First-principles data

DFT-r2SCAN predicts that CoS₄Ti₂ (space group #12) has an electronic DOS in a window of about ±0.2 eV centered on the Fermi energy of 0.595 states/eV per atom.

r2SCAN+rVV10 gives B₂Ni₄PdPt (space group #38) (biaxial ε∥ = -0.8%, (001) plane) an electronic DOS in a window of about ±0.2 eV centered on the Fermi energy of 0.619 states/eV per atom, a strain energy of 1.203 meV/atom and a mean biaxial stress (tension positive) of -2.319 GPa.

HSE12s gives AgCd₂Cu₃Se₄Si₂Te₄ (space group #5) (at the lattice parameters of Cu₃AgCd₂Si₂S₄Te₄) a computed minimum direct band gap of 1.302 eV.

SOGGA gives AgCo₃Cu₄ (space group #8) (remark: doubtful: it includes the strain energy of another functional's geometry) a formation energy of 0.24 eV/atom.

rVV10 gives Hf2SnV2Se10 (space group P-3m1) an electronic DOS in a window of about ±0.4 eV centered on the Fermi energy of 0.447 states/eV per atom, a spin polarization P close to the Fermi level of 68.76 % and a highest spin moment of any atom of 1.340 μ_B.

PET-MAD-S 1.6 (machine-learned potential) gives In₃LiSb₂Te₂ (space group #115) a Hill-averaged shear modulus GH of 15.77 GPa, a Hill-averaged Young's modulus of 40.67 GPa, a single-crystal elastic constant C11 of 63.28 GPa, a single-crystal elastic constant C12 of 14.07 GPa, a single-crystal elastic constant C13 of 24.59 GPa and a single-crystal elastic constant C33 of 39.87 GPa.

DFT-PBEsol predicts that manganese sulfide (space group #194) has a calculated density of 5.387 g/cm³, an average nearest-neighbour interatomic distance of 2.377 Å, an a-axis lattice constant of 3.303 Å, a length of lattice vector c of 5.678 Å and a S-site bond length averaged over the 6 nearest neighbours of 2.377 Å. In the lab, MnS (cubic, Fm-3m) shows a density of 3.99 g/cm³ (theoretical density).

PET-OMat-S (machine-learned potential) predicts that Ge₁₁PbSi₂ (space group #160) has a single-crystal elastic constant C44 of 30.84 GPa, a ν_VRH of 0.241, a polycrystalline longitudinal elastic wave velocity vl of 4.410 km s⁻¹, a polycrystalline transverse sound velocity of 2.576 km s⁻¹ and a θD from elastic constants of 292.7 K.

DFT-PBEsol predicts that perovskite potassium nickel trifluoride (biaxial ε∥ = -0.75%, (001) plane) (remark: doubtful) has an average electron effective mass of 2.26 m₀.

DFT-HSE06 gives LiZrIrSn (space group F-43m) a computed electronic band gap of 2.19 eV.

DFT-PBEsol gives Cs₂F₆LaNa (space group #87) a formation energy of -3.31 eV/atom.

rSCAN gives CoNbTaTi (space group #216) (remark: doubtful) a mean Fermi speed of 2.578 10⁵ m/s.

DFT-HSE06 gives AuPt₅ (space group #123) a cell volume per atom of 15.5 Å^3/atom.

EAM (force field) gives Cu₅Ni₄ (space group #139) a lowest zone-center optical phonon frequency (negative if imaginary) of 151.7 cm-1.

DFT-r2SCAN predicts that Na₂PtS₂ (space group #71) (uniaxial strain ∥ [010]: -0.8%) has a reciprocal of the direction-averaged inverse hole effective mass of 1.129 m₀, a strain energy of 0.372 meV/atom and a uniaxial normal stress (compression negative) of -0.678 GPa.

DFT-r2SCAN gives C₂Mo₂N₃Ti₃ (space group #160) an a-axis lattice constant of 3.022 Å, a length of lattice vector c of 37.78 Å, a calculated density of 6.694 g/cm³, an average nearest-neighbour interatomic distance of 2.122 Å, a minimum first-shell coordination distance d_min of Mo of 2.125 Å and a d_max from Mo to its first coordination shell of 2.261 Å.

rVV10 predicts that Se₄SnW (space group #10) has a formation energy of -0.25 eV/atom.

PET-OMat-S (machine-learned potential) predicts that In₃Mg₂Si₄Sr₂Zn (space group #8) has a formation energy of -0.14 eV/atom.

DFT-r2SCAN gives AlBiMg₂O₆ (space group #146) a formation energy of -2.37 eV/atom.

DFT-r2SCAN predicts that GeMgSe₃Zn (space group #156) (at 0.5 GPa) has a cell volume per atom of 20.5 Å^3/atom.

G0W0+BSE predicts that Ba2BiTaO6 (space group C2/m) (+1.5% uniaxial strain along [001]) has a median energy of optical excitations of 6.482 eV.

DFT-PBEsol gives Ca2ZrPdO6 (space group Fm-3m) a formation energy of -2.35 eV/atom.

DFT-r2SCAN predicts that GePtZr (space group #62) has a cell volume per atom of 17.1 Å^3/atom. Measurements on it find a volume of 16.91 Å³/atom (295 K, diffraction).

DFT-r2SCAN gives Ba2Cu4Sn3Bi (space group P-4m2) (+2% biaxial strain in the (100) plane, other dimensions held) (remark: doubtful) an electronic DOS in a window of about ±0.2 eV centered on the Fermi energy of 0.523 states/eV per atom.